First-principles data

[PET-OMAD-S (machine-learned potential)] Te₂MoO₉ (P3̄m1): volume = 14.4 Å³/atom
[DFT-PBE] Y4Hf2TiSnO14 (C2/m): volume = 13.0 Å³/atom
[r2SCAN+D3(BJ)] C₂As₂Te (P3̄m1): volume = 16.3 Å³/atom
[MACE-MPA-0 (machine-learned potential)] FeNiB2 (Pmc21): volume = 7.9 Å³/atom
[DFT-PBEsol] GaNi₂Sb (Pmn2₁): volume = 14.7 Å³/atom
[DFT-PBE] Ag6AsNO8 (P23): volume = 14.2 Å³/atom
[DFT-PBE] Ge₂SnN₄ (Cc): volume = 12.9 Å³/atom
[vdW-DF-C09] Al2AsP (P-4m2): volume = 22.2 Å³/atom
[DFT (LDA)] Sc₂InN₃ (I4/mmm): volume = 11.4 Å³/atom
[BLYP] AlGa₂YN₄ (Cmm2): volume = 13.5 Å³/atom
[rVV10] α-GeSe (Pnma): volume = 25.1 Å³/atom; vs measured: volume = 22.91 Å³/atom (diffraction)
[MACE-MPA-0 (machine-learned potential)] ordered Hf₀.₅Zr₀.₂₅Ti₀.₂₅O₂ (Pmm2): volume = 20.3 Å³/atom